DFT results

TlSr2SbO6 [R3, no. 146] by HSE06 -> volume 15.0 Å³/atom
Y2NiPo6 [Amm2, no. 38] by r2SCAN+rVV10 -> density 9.13 g/cm³, energy above competing phases 91 meV/atom, cohesive energy 3.84 eV/atom, states at Fermi level 0.38 per eV per atom
Li2SnBi [P4/mmm], wavelength: 633, thickness: 10 by PBEsol, for the best-conducting or the mean polarisation -> energy of the lowest plasmon for the best-conducting or the mean polarisation 13.61 eV
Mn2In2O7 [Fd-3m] by r2SCAN+U -> computed band gap 1.78 eV
GeO2 [I-42d, no. 122] by HSE06 -> computed least direct gap 6.05 eV; vs expt.: GeO2 (rutile, P42/mnm): band gap = 4.68 eV (10 K, optical absorption)
BaGe2 [P6/mmm, no. 191] by r2SCAN -> net moment 0.00 μB/atom
CuAlCl4 [P-42c] by r2SCAN+D4 -> density 2.71 g/cm³, energy above competing phases 1 meV/atom
ThB6 [Pm-3m] by phonons alone in r2SCAN, at 300 K -> mean free path of electrons at 300 K in r2SCAN 15.5 nm
TlGe2I5 [I4/mcm, no. 140] by r2SCAN+rVV10 (remark: or more) -> electron mass in the heaviest direction 50 mₑ
Ca2Mg17 [R-3m] by PBEsol -> energy of formation -0.02 eV/atom
Na2PbTeO6 [R-3, no. 148] by HSE06 -> computed band gap 1.97 eV
KTaF6 [P42/mcm, no. 132] by HSE06 -> computed band gap 8.63 eV
SrInO(OH)3 [P1, no. 1] by PBEsol -> net moment 0.00 μB/atom
Sr3AsN [Cmcm] by r2SCAN+rVV10 -> computed band gap 0.00 eV
AlGe4Si5 [I-4, no. 82], NM calculation by r2SCAN -> volume 21.7 Å³/atom
MgZnSi2O6 [Pbcn] by r2SCAN -> density-of-states mass of the electrons 0.48 mₑ, electron mass in the lightest direction 0.46 mₑ, electron mass in the heaviest direction 0.51 mₑ, electrons' distance to the next band at their edge 1.74 eV, density-of-states mass of the holes 11.87 mₑ, hole mass in the lightest direction 8.91 mₑ
BaSi2 [P4332] by r2SCAN -> net moment 0.00 μB/atom
NbV2O6(PO4) [P4/n] by r2SCAN+rVV10 -> density 3.86 g/cm³, energy above competing phases 5 meV/atom, cohesive energy 6.09 eV/atom
Cd8Si25C25 [P3m1, no. 156] by PBEsol -> density 4.63 g/cm³, states at Fermi level 0.04 per eV per atom
Na2InNbS4 [I-42m, no. 121] by r2SCAN+rVV10 -> density 3.34 g/cm³, energy above competing phases 223 meV/atom, cohesive energy 4.06 eV/atom
La2RuH6 [Fm-3m, no. 225] by a learned potential, which relaxed it where DFT didn't -> volume, as a learned potential alone relaxes it 11.51 Å³ per atom, formation energy, as a learned potential alone relaxes it -0.519 eV per atom, energy above rivals, as a learned potential alone relaxes it 48 meV per atom
Zr6Ni6TlPb5 [C222] by r2SCAN -> energy of formation -0.44 eV/atom
Ca2ThP2Br2 [R-3m] by a calculation of masses (PBEsol's bands fitted to HSE06's, without spin-orbit coupling) -> assured density-of-states mass of the electrons in HSE06 2.51 mₑ
PdCl3 [Immm, no. 71] by r2SCAN+rVV10 -> density 4.10 g/cm³, energy above competing phases 38 meV/atom, cohesive energy 2.72 eV/atom